Cs6Te2SeS [P3], on the lattice of Fr6Te2SeS
functional: PET-MAD-S 1.6 (machine-learned potential)
remark: without LO-TO splitting
highest Γ-point phonon frequency: 382 cm-1

Y3NbO7 [Cmcm]
functional: r2SCAN+D3(BJ)-ATM
remark: without LO-TO splitting
highest Γ-point phonon frequency: 908 cm-1

VMnGa [I4mm, no. 107], uniaxial strain ε = -1.5% along [001]
functional: LDA
remark: without LO-TO splitting
highest Γ-point phonon frequency: 353 cm-1

ZrRuNiAl [F-43m, no. 216]
functional: LDA
remark: without LO-TO splitting
highest Γ-point phonon frequency: 290 cm-1

L21 TiFe2Sn, +5.4% shear deformation between [001] and [110]
functional: HSE06
remark: without LO-TO splitting
highest Γ-point phonon frequency: 306 cm-1

orthorhombic SiS2
functional: HSE06+D3
remark: without LO-TO splitting
highest Γ-point phonon frequency: 637 cm-1
experimental value: highest zone-centre phonon = 630 cm⁻¹ (bulk chain structure of edge-sharing tetrahedra, Raman)

MoO3 [P6_3, no. 173], +2.4% (10-10) biaxial strain, out-of-plane dimension fixed
functional: PBEsol
remark: without LO-TO splitting
highest Γ-point phonon frequency: 958 cm-1
experimental value: unstrained MoO3 (orthorhombic alpha, Pnma): highest zone-centre phonon = 996 cm⁻¹ (300 K, micro-Raman)

CaH2 [P42/mnm]
functional: PBEsol
remark: without LO-TO splitting
highest Γ-point phonon frequency: 1236 cm-1